DFT results

* cubic perovskite CsYbF₃, U: 5, valence: 2: r²SCAN+U, with Yb²⁺ and U = 5 eV band gap calculated using r²SCAN+U with explicit 4f electrons 1.73 eV
* cuprite-type argentous oxide: r²SCAN+rVV10 magnetic moment per atom 0.00 μB/atom
* NbVF6 (P1): r²SCAN+U magnetic moment per atom 0.50 μB/atom
* (P₃N₃Br₂Cl₄)(Br₂) (P1): r²SCAN+D4 theoretical density 2.59 g cm⁻³, energy relative to competing phases 59 meV per atom
* FrCaI3 (Cmcm): HSE calculated band-gap energy 4.50 eV
* SrMnCrThO₆ (P1̄): r²SCAN+U average volume per atom 12.0 A^3/atom
* LiMg2AlF8 (Cmm2): r²SCAN formation enthalpy -3.73 eV/atom
* W₂CoNiSi₂ (Cmcm), spin polarisation off: r²SCAN bulk modulus K 297 GPa
* Rb₂CrVCl₆ (I4/m), double counting: following, kelvin: 600: PBEsol+DMFT at 600 K, paramagnetic largest long-lived local moment along one axis in paramagnetic DMFT 3.9 μ_B, maximum DMFT instantaneous local moment √⟨m_z²⟩ 3.97 μ_B
* Na₃TaSe₄ (Pmn2₁): r²SCAN+rVV10 theoretical density 3.98 g cm⁻³, cohesive energy (E_coh) 3.93 eV/atom
* BiAlBr₄ (P3₁), gap: HSE06: the Bethe-Salpeter equation (on r²SCAN's bands, from HSE06's gap) first bright exciton energy (based on the HSE06 gap) 1.77 eV
* BaSr₂TeO₆ (R3): HSEsol average volume per atom 15.0 A^3/atom
* rhombohedral silver bismuth diselenide (R3̄m): HSEsol average volume per atom 23.9 A^3/atom; vs observed: volume = 24.77 Å³/atom (diffraction)
* Cd3BeS4 (Pm): r²SCANh magnetic moment per atom 0.00 μB/atom
* Y4GaSb (I4mm): r²SCAN theoretical density 5.47 g cm⁻³, energy relative to competing phases 54 meV per atom, cohesive energy (E_coh) 4.36 eV/atom, N(EF) 0.69 per eV per atom
* Rb₃CuCoO₅ (P1): r²SCAN formation enthalpy -1.30 eV/atom
* La₃Ce₄Th₄ (I4/mmm): r²SCAN theoretical density 9.29 g cm⁻³, cohesive energy (E_coh) 4.65 eV/atom, N(EF) 1.568 per eV per atom
* CsAs (C222₁): r²SCAN magnetic moment per atom 0.00 μB/atom
* NiMnF₄ (P2): r²SCAN+U calculated band-gap energy 3.37 eV
* (310)-oriented body-centered cubic niobium metal surface: r²SCAN E_vac − EF 3.69 eV; vs observed: work function = 4.18 eV (single crystal, (310) face, thermionic emission)
* CrRuSbO₆ (P4₂nm): r²SCAN+U largest atom-resolved magnetic moment 2.38 μ_B, saturation magnetisation μ_0M_s 0.12 T, lowest energy among non-FM spin configurations, referenced to FM -83 meV per magnetic atom
* BaNi₃As₃ (Pm3̄n): r²SCAN theoretical density 6.51 g cm⁻³, energy relative to competing phases 65 meV per atom, cohesive energy (E_coh) 4.08 eV/atom, N(EF) 0.71 per eV per atom
* Ba₂TaMoO₆ (Cmcm): r²SCAN magnetic moment per atom 0.00 μB/atom
* Ce₄AuN₄Br₃ (Amm2): r²SCAN formation enthalpy -1.73 eV/atom